Simulation summary

Compound; Space group; System; Theory; Remark; Result; experiment
Cs1 Fe2 P2; I4/mmm; lattice parameters set to CsFe2As2 values; DFT (PBEsol); -; "C13 22.99 GPa; C33 52.04 GPa; C44 16.78 GPa; Hill-averaged Poisson ratio 0.200; longitudinal wave speed cL in a polycrystal 3.516 km s⁻¹; polycrystalline transverse sound velocity 2.154 km s⁻¹"; -
Bi2OS2; P4/nmm; -; r²SCAN+D3(BJ); -; "C13 36.81 GPa; C33 85.83 GPa; C44 14.56 GPa; Hill-averaged Poisson ratio 0.312"; -
Ni2 W1; I4/mmm; lattice parameters set to NbNi2 values; HSE06 hybrid DFT; -; "C13 133.3 GPa; C33 424.6 GPa; C44 88.53 GPa; Hill-averaged Poisson ratio 0.335"; -
Al1 In1 Na2 Se4; I-4; -; AM05; -; "C13 23.74 GPa; C33 21.94 GPa; C44 15.63 GPa; Hill-averaged Poisson ratio 0.338; longitudinal wave speed cL in a polycrystal 3.218 km s⁻¹; polycrystalline transverse sound velocity 1.592 km s⁻¹"; -
HfAlGa2; P4/mmm; -; DFT (PBEsol); -; "C13 83.50 GPa; C33 180.4 GPa; C44 55.00 GPa; Hill-averaged Poisson ratio 0.325; longitudinal wave speed cL in a polycrystal 4.411 km s⁻¹; polycrystalline transverse sound velocity 2.244 km s⁻¹"; -
Al1 O3 Si1; P-31m; -; DFT (PBEsol); -; "C13 73.43 GPa; C33 239.7 GPa; C44 58.95 GPa; Hill-averaged Poisson ratio 0.261; longitudinal wave speed cL in a polycrystal 9.328 km s⁻¹; polycrystalline transverse sound velocity 5.303 km s⁻¹"; -
Ag1 Cl6 Co1 Cs2; P-3m1; -; DFT-LDA; -; "C13 1.48 GPa; C33 31.56 GPa; C44 2.73 GPa; Hill-averaged Poisson ratio 0.290"; -
Ag1 C2 Li1 N2; R-3m; -; DFT (PBEsol); -; "C13 18.23 GPa; C33 190.0 GPa; C44 1.44 GPa; median photon energy of the optical transitions 5.668 eV; Hill-averaged Poisson ratio 0.368"; -
MnCo3; P63/mmc; -; DFT (PBEsol); doubtful; "C13 101.1 GPa; C33 458.1 GPa; C44 102.0 GPa; maximum spin magnetic moment on a single atom 2.025 μ_B; Hill-averaged Poisson ratio 0.250; longitudinal wave speed cL in a polycrystal 6.520 km s⁻¹"; Co0.75Mn0.25 (alloy, Fm-3m): ordered moment = 0.6 μB (for Co, average moment)
S3 Se1 V1 W1; P3m1; -; rVV10; -; "C13 13.17 GPa; C33 57.03 GPa; C44 11.33 GPa; maximum spin magnetic moment on a single atom 0.806 μ_B; Hill-averaged Poisson ratio 0.255"; -
Cs2K2Mg4Sb3As; I4mm; -; r2SCAN meta-GGA; -; "C13 11.67 GPa; C33 21.90 GPa; C44 6.89 GPa; Hill-averaged Poisson ratio 0.247; longitudinal wave speed cL in a polycrystal 3.132 km s⁻¹; polycrystalline transverse sound velocity 1.816 km s⁻¹"; -
Ge1 Pb5 S3 Se3; P4/mmm; -; r2SCAN meta-GGA; -; "C13 14.64 GPa; C33 126.2 GPa; C44 16.42 GPa; Hill-averaged Poisson ratio 0.270; longitudinal wave speed cL in a polycrystal 3.567 km s⁻¹; polycrystalline transverse sound velocity 2.003 km s⁻¹"; -
Co2 Pd1 Pt1; P4/nmm; -; DFT-LDA; -; "C13 199.5 GPa; C33 350.6 GPa; C44 146.5 GPa; maximum spin magnetic moment on a single atom 1.870 μ_B; magnetocrystalline anisotropy energy (positive for an easy axis) -0.039 meV/atom; magnetocrystalline anisotropy constant K (K > 0 for an easy axis) -0.508 MJ/m³"; -
Cu3 V1; P63/mmc; lattice parameters set to VPd3 values; r2SCAN meta-GGA; -; "C13 26.64 GPa; C33 126.3 GPa; C44 28.94 GPa; maximum spin magnetic moment on a single atom 2.412 μ_B; Hill-averaged Poisson ratio 0.298; longitudinal wave speed cL in a polycrystal 3.764 km s⁻¹"; -
CuPt4Ni3; I4/mmm; -; DFT (PBEsol); -; "C13 199.8 GPa; C33 295.1 GPa; C44 125.7 GPa; maximum spin magnetic moment on a single atom 0.705 μ_B; Hill-averaged Poisson ratio 0.328; longitudinal wave speed cL in a polycrystal 4.747 km s⁻¹"; -
S2 Se2 V1 Zr1; P-6m2; -; rVV10; -; "C13 16.30 GPa; C33 49.15 GPa; C44 3.86 GPa; maximum spin magnetic moment on a single atom 1.092 μ_B; Hill-averaged Poisson ratio 0.342"; -
HfRu2Cu; P4/mmm; -; DFT (PBEsol); -; "C13 196.1 GPa; C33 286.8 GPa; C44 135.1 GPa; Hill-averaged Poisson ratio 0.319; longitudinal wave speed cL in a polycrystal 5.219 km s⁻¹; polycrystalline transverse sound velocity 2.690 km s⁻¹"; -
Pt1 Y2 Zn1; P4/mmm; lattice parameters set to Y2NiZn values; r2SCAN meta-GGA; -; "C13 76.40 GPa; C33 137.5 GPa; C44 49.57 GPa; Hill-averaged Poisson ratio 0.310; longitudinal wave speed cL in a polycrystal 4.333 km s⁻¹; polycrystalline transverse sound velocity 2.274 km s⁻¹"; -
Au1 Eu1 F1 Te1; P4/nmm; -; r2SCAN meta-GGA; -; "C13 50.63 GPa; C33 61.60 GPa; C44 5.07 GPa; maximum spin magnetic moment on a single atom 6.822 μ_B; Hill-averaged Poisson ratio 0.417; longitudinal wave speed cL in a polycrystal 2.777 km s⁻¹"; -
MgNi2Al; P4/mmm; -; DFT (PBEsol); -; "C13 110.5 GPa; C33 134.6 GPa; C44 99.03 GPa; Hill-averaged Poisson ratio 0.310; longitudinal wave speed cL in a polycrystal 5.918 km s⁻¹; polycrystalline transverse sound velocity 3.105 km s⁻¹"; -
Li5HF4; R-3m; -; DFT-LDA; -; "C13 30.34 GPa; C33 157.6 GPa; C44 57.86 GPa; Hill-averaged Poisson ratio 0.176; longitudinal wave speed cL in a polycrystal 7.973 km s⁻¹; polycrystalline transverse sound velocity 4.998 km s⁻¹"; -
Bi1 Cs1 In1 Li1; R3m; -; r2SCAN meta-GGA; -; "C13 9.63 GPa; C33 27.64 GPa; C44 11.19 GPa; Hill-averaged Poisson ratio 0.254; longitudinal wave speed cL in a polycrystal 2.460 km s⁻¹; polycrystalline transverse sound velocity 1.412 km s⁻¹"; -
Al1 C1 O1 Y1; R-3m; -; DFT (PBEsol); -; "C13 103.2 GPa; C33 274.1 GPa; C44 112.3 GPa; Hill-averaged Poisson ratio 0.227; longitudinal wave speed cL in a polycrystal 8.236 km s⁻¹; polycrystalline transverse sound velocity 4.897 km s⁻¹"; -
Fe5 Mn4 Zr1; P4/mmm; pressure: 6 GPa; r2SCAN meta-GGA; -; "C13 8.35 GPa; C33 63.70 GPa; C44 112.0 GPa; maximum spin magnetic moment on a single atom 3.110 μ_B; Hill-averaged Poisson ratio -0.156; longitudinal wave speed cL in a polycrystal 3.978 km s⁻¹"; -